First-principles data

## orthorhombic La2Pd3AuP4 (C222, orthorhombic), As_P (site 2 of 3), 1 out of 12
DFT-PBEsol results
ΔE_sub: 0.33 eV

## rhombohedral ZrTi3Te8 (R-3m, rhombohedral), 2D slab, thickness of 3 layers
mTASK results
workfunction: 4.60 eV

## monoclinic Pd11SiIn4 (C2, monoclinic), dopants on mutually distant sites
DFT-PBEsol results
remark: doubtful
pair association energy (negative favors association): -0.264 eV

## monoclinic Mo2S3Te (Cm, monoclinic)
PET-OMat-S+D3(BJ) (machine-learned potential) results
V/N: 19.1 A^3/atom

## hexagonal Sr2Zn2GeSn (P-6m2, hexagonal)
DFT-PBEsol results
V/N: 25.6 A^3/atom

## tetragonal W8Ru (I4/mmm, tetragonal), (100)-oriented surface, film 9.4 angstroms in thickness
PET-MAD-S 1.6 (machine-learned potential) results
surface energy γ: 4.49 J/m²

## trigonal Y3Cu2In3 (P31m, trigonal), neutral Cu_In, pure-element reservoirs, 24-atom supercell
OFR2 results
remark: doubtful: it includes the strain energy of another functional's geometry
E_form: 1.10 eV

## tetragonal MnFe3 (I4/mmm, tetragonal), (100)-oriented surface, film 6.9 angstroms in thickness
DFT-r2SCAN results
N(E) within ~0.2 eV of E_F: 0.855 states/eV per atom
spin polarization P close to the Fermi level: -53.10 %
maximum spin magnetic moment on a single atom: 3.812 μB

## orthorhombic ZrAsS (Immm, orthorhombic), (100)-oriented surface, film 3.6 angstroms in thickness
DFT-HSE06 results
remark: doubtful
EA: 3.65 eV

## monoclinic InAsP2Se6 (P21, monoclinic)
DFT (LDA) results
remark: doubtful: it includes the strain energy of another functional's geometry
enthalpy of formation: -0.04 eV/atom

## hexagonal V4C3Si (P63/mmc, hexagonal), Ta_V (6-fold site), 12.5% Ta-doped
DFT-PBEsol results
N(E) within ~0.4 eV of E_F: 0.599 states/eV per atom

## hexagonal Ni2Mo3O8 (P63mc, hexagonal)
SOGGA11 results
maximum spin magnetic moment on a single atom: 1.574 μB
experiment: ordered moment 1.47 μB (hexagonal, polar honeycomb M2Mo3O8 type, single crystal, for Ni, 2 K, single-crystal neutron diffraction)

## tetragonal Cu2PSe4 (I-42m, tetragonal)
SevenNet-l3i5 (machine-learned potential) results
G_VRH: 11.44 GPa
Hill Young's modulus E_H: 30.91 GPa
c11: 44.24 GPa
c12: 27.72 GPa
c13: 31.12 GPa
c33: 42.01 GPa

## hexagonal NiSn (P63/mmc, hexagonal)
DFT-r2SCAN results
V/N: 17.0 A^3/atom
experiment: volume 18.18 Å³/atom (diffraction)

## tetragonal RuIr6Ga (P4/mmm, tetragonal), Ge_Ga, 1 out of 4
r²SCAN+SOC results
remark: doubtful: it includes the strain energy of another functional's geometry
ΔE_sub: 0.84 eV

## In3Bi2SbS6 (Cm)
r²SCAN+rVV10 results
average distance from Bi to its 6 nearest neighbors: 2.838 angstrom
average distance from Sb to its 6 nearest neighbors: 2.883 angstrom

## Ni2AgIn2, (0001)-oriented slab, ~10 Å thick, indexed on the ordered crystal's axes, outermost In replaced by Al
DFT (LDA) results
workfunction: 4.45 eV

## tetragonal Ca3CuN2O (P4/mmm, tetragonal), (110)-oriented surface, film 9.8 angstroms in thickness
HISS results
N(E) within ~0.2 eV of E_F: 0.348 states/eV per atom

## cubic Ba4CaNb3O12 (Im-3m, cubic)
DFT-r2SCAN results
N(E) within ~0.4 eV of E_F: 0.275 states/eV per atom

## monoclinic Cd4GeSe6 (Cc, monoclinic), P_Se (site 1 of 6), 1 out of 24
DFT-PBEsol results
total spin magnetic moment of the cell: 1 μB
maximum spin magnetic moment on a single atom: 0.282 μB

## hexagonal Nb2V3Fe (P63/mmc, hexagonal), (10-10)-oriented surface, film 4.3 angstroms in thickness
DFT-PBEsol results
surface energy γ: 2.98 J/m²

## trigonal Ga3AlTeSe3 (P3m1, trigonal), Sb_Te (next to 3 Al), 1 out of 6
r²SCAN+D3(BJ) results
theoretical electronic gap between occupied and empty levels: 0.000 eV

## TaW4MoN6 (P3m1), O substituting for N (site 2 of 6), 1 in 24
DFT-r2SCAN results
N(E) within ~0.4 eV of E_F: 0.621 states/eV per atom

## orthorhombic Ca3Zn9InGa2 (Fmm2, orthorhombic)
DFT-r2SCAN results
N(E) within ~0.4 eV of E_F: 0.384 states/eV per atom
ΔH_mix relative to CaZn3Ga (I4mm) and CaZn3In (I4mm): -1.800 meV/atom

## TiV5W2 (I4/mmm), Ta substituting for Ti, 1 in 4
GAM results
remark: doubtful: it includes the strain energy of another functional's geometry
ΔE_sub: -0.05 eV

## tetragonal Nb2Se (P4/nmm, tetragonal), 2D slab, 1 ML
r²SCAN+D3(BJ) results
workfunction: 3.99 eV

## orthorhombic In2Te (Cmcm, orthorhombic), (100)-oriented surface, film 4.3 angstroms in thickness
r²SCAN+SOC results
workfunction: 4.47 eV

## tetragonal Cd2OS (I-42d, tetragonal), P_S, 25% P-doped
DFT-HSE06 results
total spin magnetic moment of the cell: 1 μB
maximum spin magnetic moment on a single atom: 0.298 μB

## BiTaO4 (P-1), Rh substituting for Ta (site 1 of 2), 1 in 4
DFT-PBEsol results
a-axis length: 5.511 angstrom
cell length b: 7.629 angstrom
lattice constant c: 7.687 angstrom
mean dopant-site bond length (CN = 6): 1.954 angstrom
volume change per atom: -2.164 %

## Zr3Co2Au (P4/mmm)
DFT-PBEsol results
remark: doubtful: the k-mesh, or the interpolation on it, may be too coarse
maximum spin magnetic moment on a single atom: 0.000 μB

## monoclinic PbCO2Cl (C2/m, monoclinic), P_C, 1 out of 8
DFT-PBEsol results
remark: doubtful: the cell's symmetry or starting geometry may have kept it from a lower structure
ΔE_sub: 0.38 eV

## AuAgCuIn3 (C2/m), (110) surface, 14.1 Å film
vdW-DF-cx results
N(E) within ~0.2 eV of E_F: 0.352 states/eV per atom